| Crystal | Symmetry | System | measured | Functional | Remark | Result |
|---|---|---|---|---|---|---|
| the reaction CH3N(CH2)CH2C(CH2)O* → CH2N(CH2)CH2C(CH2)O* + H* on Cu(111) | - | - | - | harmonic transition-state theory on RPBE//rev-vdW-DF2 | - | log10(k$_1$/s⁻¹), forward step, T = 200 °C 7.0; log10(k$_1$/s⁻¹), forward step, T = 300 °C 8.2; log10(k$_1$/s⁻¹), forward step, T = 400 °C 9.1; common logarithm of the rate constant of the back reaction in s⁻¹ per site, at 300 °C and unit coverages 11.2 |
| unsupported ultrathin film of rutile-phase TiO$_2$ (P42/mnm) consisting of 6 cation planes parallel to (101) | - | 2 × (NH in place of O) per 50 Å² on each face, 2×1 supercell | - | one-shot HSE06 on r2SCAN+rVV10 orbitals and geometries | this method missed its lab check; sensitive to the arrangement of H; the k-mesh can miss a band edge | IE from the bulk valence band edge (two-face mean) 7.28 eV |
| gaseous Re(OH)2 | - | name: dihydroxorhenium | - | CCSD(T)//ωB97X-D3(BJ) | not checked against measurements; includes a large, rough spin-orbit shift; a ground state's spin is unsure | ionization energy without geometry relaxation 8.24 eV; adiabatic electron affinity 1.04 eV |
| the gas-phase dissociative electron attachment e⁻ + ZnCl(OMe) → Zn(OMe)⁻ + Cl | - | - | - | B2GP-PLYP-D3(BJ)//ωB97X-D3(BJ) | not checked against measurements | thermochemical threshold at 0 K 2.78 eV |
| gaseous ZrI4 | - | name: zirconium tetraiodide | - | binary-encounter-Bethe (BEB) theory on Hartree-Fock orbitals with an ωB97M-V threshold | not checked against measurements; Hartree-Fock's electronic state may differ from DFT's | total electron-impact ionization cross section at 70 eV 23.8 Å²; total electron-impact ionization cross section at 100 eV 21.8 Å²; total electron-impact ionization cross section at 200 eV 15.9 Å²; total electron-impact ionization cross section at 500 eV 8.74 Å²; total electron-impact ionization cross section at 1000 eV 5.16 Å² |
| LaPd2Ga3 | P6/mmm | - | a = 5.444, c = 4.276 Å (diffraction) | DFT-r2SCAN | - | lattice parameter along the a axis 5.434 Å; cell length c 4.301 Å |
| Ru(CO)2 adsorbed on Ru(0001) precovered with 3.9 N per nm² | - | 1.02 nm² cell | - | rev-vdW-DF2 | the search may have missed a lower arrangement of the layer | net charge of the adsorbed species by Bader analysis 0.21 e; work function change upon adsorption, ΔΦ 0.00 eV; highest harmonic vibrational frequency of the adsorbate 1990 cm⁻¹ |
| O atom elimination from SbO$_2$Cl upon gas-phase electron capture to leave the SbOCl⁻ anion | - | - | - | B2GP-PLYP-D3(BJ)//ωB97X-D3(BJ) | not checked against measurements | thermochemical threshold at 0 K 0.28 eV |